formula & symmetry & case & measured & theory & remark & result \\
\hline
RbHI2 & I4/mcm & - & - & vdW-DF-cx & - & second-order elastic constant C$_{44}$ 3.19 GPa; max. Γ phonon freq. (computed cell) 946.2 1/cm; Poisson's ratio ν$_H$ in the Hill approximation 0.293; longitudinal acoustic velocity (polycrystalline average) 2.114 km s⁻¹; transverse elastic wave velocity in the polycrystal 1.143 km s⁻¹; θ$_D$ from elastic constants 114.3 K \\
(001) monoclinic Co$_2$Ag$_2$Cu$_3$ surface & C2/m & 11.8 Å thick layer & - & EAM (force field) & - & specific surface energy 1.23 J/m² \\
(100) tetragonal SrAg$_2$Bi$_2$ surface & P4/nmm & 7.1 Å thick layer & - & r2SCAN & - & E$_{vac}$ − E$_F$ 4.12 eV \\
orthorhombic KHS & Cmcm & P$_\text{S}$, substitution level 1/8 & - & r2SCAN & - & net spin magnetization integrated over the cell 1.001 Bohr magnetons; maximum local spin moment 0.360 Bohr magnetons \\
Ti3WNi2 & P4/mmm & - & - & EAM (force field) & doubtful: it relaxed to a cell whose proportions differ from the given one's by over 8%; without LO-TO splitting & highest Γ-point phonon frequency 264 1/cm \\
hexagonal ScTiNi & P$\bar{6}$2m & Hf$_\text{Ti}$, substitution level 1/9 & - & r²SCAN+rVV10 & doubtful: it includes the strain energy of another functional's geometry & ΔE$_{sub}$ 0.09 eV \\
ZrNi2Si2 & I4/mmm & (100) surface, 11.2 Å film & - & mBEEF & - & E$_{vac}$ − E$_F$ 4.69 eV \\
tetragonal YSc$_4$N$_5$ & I4/m & - & - & MS2 & - & harmonic average of the effective mass of holes over crystal directions 0.363 mₑ \\
NaSrBi & - & (10$\bar{1}$0) surface slab, roughly 7 angstroms thick, using the ordered phase's crystallographic axes, outermost strontium atoms replaced by calcium & - & r2SCAN & - & electron affinity χ 3.03 eV \\
tetragonal La$_2$BiTe & I4$_1$/amd & - & - & r2SCAN & - & heat of formation -1.60 eV per atom \\
tetragonal Ti$_2$Ir$_6$B & P4/mmm & Pd$_\text{Ir}$ (13-fold site), substitution level 1/24 & - & optB88-vdW & doubtful: it includes the strain energy of another functional's geometry & ΔE$_{sub}$ 0.38 eV \\
(10$\bar{1}$1) rhombohedral Ti$_4$Ir$_2$Co surface & R$\bar{3}$m & 10.9 Å thick layer & - & LDA & - & magnetic moment per atom 0.00 Bohr magnetons per atom \\
monoclinic Fe$_4$As$_4$Sb$_3$P & Cm & - & - & r2SCAN & - & atomic volume 16.5 Å^3/atom \\
trigonal ZrW$_2$O$_8$ & P$\bar{3}$m1 & - & - & rev-vdW-DF2 & doubtful: the cell is unstable against strain in DFT & second-order elastic constant C$_{11}$ 100.9 GPa; second-order elastic constant C$_{12}$ 76.29 GPa; second-order elastic constant C$_{13}$ 23.35 GPa; second-order elastic constant C$_{33}$ 14.84 GPa; second-order elastic constant C$_{44}$ 5.34 GPa \\
tetragonal SrCuCrAs$_2$ & I$\bar{4}$m2 & - & - & PBEsol & without LO-TO splitting & highest Γ-point phonon frequency 268 1/cm \\
D0c Pt$_3$Al & - & Ti$_\text{Al}$, substitution level 1/8 & - & TM & doubtful: it includes the strain energy of another functional's geometry & ΔE$_{sub}$ -0.93 eV \\
CaMg2Cu4 & I4/mmm & (100) surface, 16.4 Å film & - & r2SCAN & - & E$_{vac}$ − E$_F$ 4.08 eV \\
(100) orthorhombic Sc$_2$Ag$_3$Ga$_2$ surface & Cmmm & 10.3 Å thick layer & - & HISS & doubtful: it includes the strain energy of another functional's geometry & specific surface energy 1.13 J/m² \\
Ca3Ga2Ge4 & C2/m & - & - & PET-MAD-S 1.6 (machine-learned potential) & - & heat of formation -0.56 eV per atom \\
tetragonal Sr$_2$Au$_3$Zn$_4$Al & P$\bar{4}$m2 & V$_\text{Sr}^{0}$, 30-atom supercell, elemental reference states & - & AM05 & doubtful: it includes the strain energy of another functional's geometry & formation energy 3.71 eV \\
Y5Ge3 & Fmmm & - & - & r²SCAN+SOC & - & density of states within about 0.4 eV of the Fermi energy 0.879 states/eV per atom \\
triclinic KCN$_6$O$_2$ & P$\bar{1}$ & - & - & HISS & - & calculated VBM–CBM gap 5.04 eV \\
NpTe & Fm-3m & (110) surface, 10.8 Å film & - & PBEsol & - & mean nearest-neighbor separation 3.016 angstrom; geometric slab thickness excluding atomic radii 9.006 angstrom; separation of the closest pair of atoms 2.961 angstrom \\
(11$\bar{2}$0) rhombohedral Ti$_3$VCN$_3$ surface & R3m & 4.4 Å thick layer & - & PBEsol+DMFT & - & highest long-lived on-site d-electron moment in the paramagnetic (PM) phase 0.263 Bohr magnetons; largest unscreened (instantaneous) d-shell local moment 1.785 Bohr magnetons; quasiparticle mass enhancement 1/Z 1.215 \\
rock-salt CaTe & - & - & volume 31.93 Å³/atom (diffraction) & GAM & - & atomic volume 34.4 Å^3/atom \\
CdS & R3m & (11-20) surface, 8.2 Å film & bulk CdS (greenockite, P63mc): band gap 2.4 eV & r²SCAN+D3(BJ) & - & calculated smallest direct gap 2.235 eV \\
B8 AlP & - & - & - & MS-PBEl & - & density of states within about 0.4 eV of the Fermi energy 0.156 states/eV per atom \\
monoclinic Fe$_4$Co$_5$Ni$_7$ & P2/m & V$_\text{Fe}^{0}$ (site 4 of 4), 32-atom supercell, elemental reference states & - & HSE06 & doubtful: it includes the strain energy of another functional's geometry & formation energy 2.23 eV \\
(0001) rhombohedral Nb$_4$W$_3$ surface & R$\bar{3}$m & 19.4 Å thick layer & - & r2SCAN & - & specific surface energy 3.30 J/m² \\
(101) tetragonal Ca$_3$Ag$_2$Zn surface & P4/mmm & 3.4 Å thick layer & - & HSE06 & doubtful & density of states within about 0.2 eV of the Fermi energy 0.682 states/eV per atom \\
rhombohedral TaNb$_2$WC$_3$ & R3m & V$_\text{Ta}^{0}$, 28-atom supercell, elemental reference states & - & r2SCAN & - & formation energy 4.00 eV \\
TiRuRhZn & - & (110) surface slab, thickness ≈ 9 Å, Co substituted for the outermost Rh & - & r2SCAN & - & E$_{vac}$ − E$_F$ 4.59 eV \\